First-principles data

LaVO4 (space group I41/a) (started as I41/a) was studied in DFT (LDA), where its average volume per atom equals 12.8 A^3/atom. Measurements on LaVO4 (P21/c) find a volume of 13.91 Å³/atom (diffraction).